vdW-DF-cx run on Y2Pd5Si2 (P4/mmm, No. 123) finished: density of electronic states g(E) within roughly 0.2 eV on either side of the Fermi level = 0.322 states/eV per atom
DFT (PBEsol) run on Sc4W3S (Cmmm, No. 65) finished: density of electronic states g(E) within roughly 0.2 eV on either side of the Fermi level = 0.835 states/eV per atom
rev-vdW-DF2 run on V2CrS4Se2 (P3m1, No. 156), biaxially strained by +2.25% in the (0001) plane, cell otherwise fixed finished: density of electronic states g(E) within roughly 0.2 eV on either side of the Fermi level = 0.468 states/eV per atom, spin polarisation in the vicinity of the Fermi level = -47.21 %, largest single-site spin moment (m_max) = 0.740 Bohr magnetons, strain energy = 11.17 meV per atom, average in-plane stress (σxx + σyy)/2 (tensile > 0) = 4.394 GPa
r2SCAN meta-GGA run on Pb3SiSe (Imma), on the lattice of Ba3SiSe finished: density of electronic states g(E) within roughly 0.2 eV on either side of the Fermi level = 0.572 states/eV per atom
DFT (PBEsol) run on Hf4AuC2As (P-6m2, No. 187) finished: density of electronic states g(E) within roughly 0.2 eV on either side of the Fermi level = 0.471 states/eV per atom
DFT (PBEsol) run on Ta3Pd2 (I4/mmm, No. 139) finished: density of electronic states g(E) within roughly 0.2 eV on either side of the Fermi level = 0.681 states/eV per atom
revTPSS run on Ta2CN (P3m1) finished: density of electronic states g(E) within roughly 0.2 eV on either side of the Fermi level = 0.593 states/eV per atom, avg. Fermi velocity vF = 3.615 10⁵ m/s
DFT (PBEsol) run on ZrCo2As2 (P-3m1) (remark: doubtful: the average over energy may be far from the value at the Fermi level itself, and can even change the other way) finished: density of electronic states g(E) within roughly 0.2 eV on either side of the Fermi level = 0.866 states/eV per atom
WC run on AlB2-type TaB2, shear strain of +3.6% between the [0001] and [11-20] directions finished: density of electronic states g(E) within roughly 0.2 eV on either side of the Fermi level = 0.331 states/eV per atom, avg. Fermi velocity vF = 8.647 10⁵ m/s
r2SCAN meta-GGA run on Co2FeNiS6 (R3) finished: density of electronic states g(E) within roughly 0.2 eV on either side of the Fermi level = 0.326 states/eV per atom
DFT (PBEsol) run on Sc2AgCu2 (I4/mmm, No. 139) finished: density of electronic states g(E) within roughly 0.2 eV on either side of the Fermi level = 0.594 states/eV per atom, G_Hill = 38.54 GPa, Young's modulus (Voigt–Reuss–Hill average) = 102.8 GPa, elastic constant C11 = 135.9 GPa, elastic constant C12 = 85.05 GPa, elastic constant C13 = 90.03 GPa
DFT (PBEsol) run on RhNiAgIn3 (Amm2, No. 38), +1% (001) biaxial strain finished: density of electronic states g(E) within roughly 0.2 eV on either side of the Fermi level = 0.434 states/eV per atom, average in-plane stress (σxx + σyy)/2 (tensile > 0) = 1.875 GPa
SCAN+rVV10 run on TaPt2Al5 (I4/mmm, No. 139) finished: density of electronic states g(E) within roughly 0.2 eV on either side of the Fermi level = 0.283 states/eV per atom
DFT-LDA run on USbS (P4/nmm) finished: density of electronic states g(E) within roughly 0.2 eV on either side of the Fermi level = 1.891 states/eV per atom, spin polarisation in the vicinity of the Fermi level = 80.19 %, largest single-site spin moment (m_max) = 1.996 Bohr magnetons
HSE06 hybrid DFT run on ScFeC2 (Amm2, No. 38) finished: density of electronic states g(E) within roughly 0.2 eV on either side of the Fermi level = 0.265 states/eV per atom, spin polarisation in the vicinity of the Fermi level = -48.53 %, largest single-site spin moment (m_max) = 1.950 Bohr magnetons
HSE06 hybrid DFT run on Ag2Cu5 (R-3m, No. 166) finished: density of electronic states g(E) within roughly 0.2 eV on either side of the Fermi level = 0.232 states/eV per atom, energy difference ΔE with respect to the I4/mmm phase = 39.35 meV per atom
HSE12s run on TiNi2Al5 (Cm) finished: density of electronic states g(E) within roughly 0.2 eV on either side of the Fermi level = 0.297 states/eV per atom
r2SCAN meta-GGA run on MnFeZn4 (Immm) finished: density of electronic states g(E) within roughly 0.2 eV on either side of the Fermi level = 0.351 states/eV per atom, spin polarisation in the vicinity of the Fermi level = -38.68 %, G_Hill = 61.41 GPa, Young's modulus (Voigt–Reuss–Hill average) = 155.1 GPa, largest single-site spin moment (m_max) = 3.818 Bohr magnetons, Hill-averaged Poisson ratio = 0.263
MS-PBEl run on RbCo2Se2 (I4/mmm, No. 139), in the unit cell of CsCo2Se2 (remark: doubtful: it relaxed to a cell whose proportions differ from the given one's by over 8%) finished: density of electronic states g(E) within roughly 0.2 eV on either side of the Fermi level = 0.348 states/eV per atom, spin polarisation in the vicinity of the Fermi level = -21.84 %, largest single-site spin moment (m_max) = 2.214 Bohr magnetons [expt.: unstrained RbCo2Se2 (I4/mmm): ordered moment 0.59 μB (single crystal, for Co, SQUID-VSM magnetisation)]
WC run on Nb2Fe3Al (P4/mmm, No. 123) finished: density of electronic states g(E) within roughly 0.2 eV on either side of the Fermi level = 0.705 states/eV per atom, spin polarisation in the vicinity of the Fermi level = 61.66 %, largest single-site spin moment (m_max) = 1.107 Bohr magnetons, spin-orbit-induced magnetic anisotropy energy (positive for an easy axis) = 0.004 meV per atom, magnetocrystalline anisotropy energy density (positive for an easy axis) = 0.047 MJ/m³, μ_orb of the most magnetic element = 0.010 Bohr magnetons
DFT-LDA run on TiMo2TaSi4 (Pmm2), -2.4% biaxial strain in the (100) plane (remark: doubtful) finished: density of electronic states g(E) within roughly 0.2 eV on either side of the Fermi level = 0.476 states/eV per atom
DFT (PBEsol) run on Ni2AuAgIn2 (Amm2, No. 38) finished: density of electronic states g(E) within roughly 0.2 eV on either side of the Fermi level = 0.469 states/eV per atom
r2SCAN meta-GGA run on Cr2Pd3Pt5 (Pm, No. 6), AFM, alternating (001) planes finished: density of electronic states g(E) within roughly 0.2 eV on either side of the Fermi level = 1.129 states/eV per atom, largest single-site spin moment (m_max) = 3.281 Bohr magnetons, total energy with respect to the ferromagnetically initialized calculation = -142.5 meV per Cr atom
DFT-LDA run on LaCoC2 (P4/nmm, No. 129), in the unit cell of ScCoC2 finished: density of electronic states g(E) within roughly 0.2 eV on either side of the Fermi level = 0.374 states/eV per atom